Computed values

We ran GFN1-xTB (tight binding) on C5GeSi5Sn in P3m1 (biaxially strained by -1% in the (0001) plane) and found that its volume is 12.9 Å³ per atom. When the lanthanum scandium aluminum oxide La2ScAlO6 in P4/mmm (under 7.5 GPa) is calculated with DFT (PBEsol), the volume is 11.5 Å³ per atom. When PtFeCo3Ni3 in P4mm is calculated with DFT (PBE), the volume is 11.7 Å³ per atom. Experimentally, ScN (Fm-3m) has a volume of 11.39 Å³/atom (diffraction). When rock-salt ScN in Fm-3m is calculated with DFT (PBEsol), the volume is 11.1 Å³ per atom. In experiments on unstrained CuNbO3 (C2/m), the volume is 13.54 Å³/atom (diffraction). We ran SevenNet-l3i5+D3(BJ) (machine-learned potential) on the copper niobium oxide CuNbO3 in R-3c (biaxially strained by -2% in the (0001) plane) and found that its volume is 11.1 Å³ per atom. We ran GFN1-xTB (tight binding) on AsGa2P in P3m1 and found that its volume is 23.2 Å³ per atom. When AuInFe4Se8 in F-43m is calculated with MACE-MPA-0 (machine-learned potential), the volume is 20.7 Å³ per atom. We ran SevenNet-l3i5+D3(BJ) (machine-learned potential) on the calcium tin oxide CaSnO2 in P4mm and found that its volume is 17.6 Å³ per atom. When the Fe-Pt compound Fe7Pt in Cmmm is calculated with PET-OMat-S (machine-learned potential), the volume is 12.3 Å³ per atom. Experimentally, NiAl (Pm-3m) has a volume of 11.96 Å³/atom (diffraction). We ran DFT (PBE) on B2 NiAl in Pm-3m and found that its volume is 12.2 Å³ per atom. When the Pt-Pd-Zn compound PtPdZn2 in Pmmm (biaxially strained by -2% in the (001) plane) is calculated with WC, the volume is 13.6 Å³ per atom. We ran DFT (PBEsol) on the tantalum niobium carbide Ta2Nb3C5 in Immm (uniaxial strain ε = -1.5% along [100]) and found that its volume is 10.9 Å³ per atom. When Ge3Si7Sn4 in R3m (biaxially strained by +2% in the (10-10) plane) is calculated with DFT (PBEsol), the volume is 24.9 Å³ per atom. When the indium gallium aluminum antimonide In2GaAlSb4 in P-4m2 is calculated with r2SCAN meta-GGA, the volume is 32.1 Å³ per atom. When strontium bromoiodide (SrIBr) in P4/nmm (under 1 GPa) is calculated with PBE+D3, the volume is 37.2 Å³ per atom. Measurements on NbN (P-6m2) find a volume of 10.44 Å³/atom (diffraction). When WC-type niobium mononitride is calculated with PET-MAD-S 1.6 (machine-learned potential), the volume is 11.0 Å³ per atom. We ran r2SCAN meta-GGA on YScInN3 in C2/m (at 4 GPa) and found that its volume is 12.7 Å³ per atom. When NbHfP in Pnma is calculated with SevenNet-l3i5 (machine-learned potential), the volume is 17.3 Å³ per atom. We ran DFT-LDA on Au4BrN in P-43m and found that its volume is 21.9 Å³ per atom. When the cadmium zinc telluride Cd2ZnTe3 in I-4m2 is calculated with BLYP, the volume is 36.5 Å³ per atom. When MoS6Te2W3 in Pm is calculated with PET-OMAD-S+D3(BJ) (machine-learned potential), the volume is 18.3 Å³ per atom. In the lab, MgLa2TiO6 (P21/c) shows a volume of 12.10 Å³/atom (diffraction). We ran DFT (PBE) on MgLa2TiO6 in P21/c and found that its volume is 12.5 Å³ per atom. We ran SevenNet-0 (machine-learned potential) on the lutetium yttrium gallium oxide LuYGa2O6 in P4/mmm and found that its volume is 11.2 Å³ per atom. We ran CHGNet 0.3.0 (machine-learned potential) on CuAu-ordered GaInSb2 in P-4m2 (biaxially strained by -1% in the (001) plane) and found that its volume is 33.1 Å³ per atom. We ran DFT (PBE) on the platinum ruthenium nickel silicide PtRuNi2Si4 in Pm and found that its volume is 13.4 Å³ per atom. When the lithium aluminum tungsten oxide LiAlW2O8 in P2 (biaxially strained by -1.5% in the (100) plane) is calculated with PET-OMAD-S (machine-learned potential), the volume is 10.1 Å³ per atom. When zinc-blende GeSn is calculated with GFN1-xTB (tight binding), the volume is 28.3 Å³ per atom. As measured, unstrained Ti2O3 (R-3c) has a volume of 10.53 Å³/atom (diffraction). We ran GFN1-xTB (tight binding) on α-titanium sesquioxide (biaxially strained by -0.5% in the (10-10) plane) and found that its volume is 9.4 Å³ per atom. We ran PET-OMAD-S (machine-learned potential) on GaAl2N3 in P-3m1 (+2.4% biaxial strain in the (10-10) plane) and found that its volume is 9.0 Å³ per atom. We ran GFN1-xTB (tight binding) on InAl3PAs3 in Pm (-2.4% uniaxial strain along [001]) and found that its volume is 22.3 Å³ per atom. We ran SevenNet-l3i5 (machine-learned potential) on PbS3SeSn3 in Pm-3m and found that its volume is 26.1 Å³ per atom. We ran MACE-MPA-0 (machine-learned potential) on the Nb-Mo-Al compound NbMoAl6 in P-6m2 (under 2.5 GPa) and found that its volume is 15.0 Å³ per atom.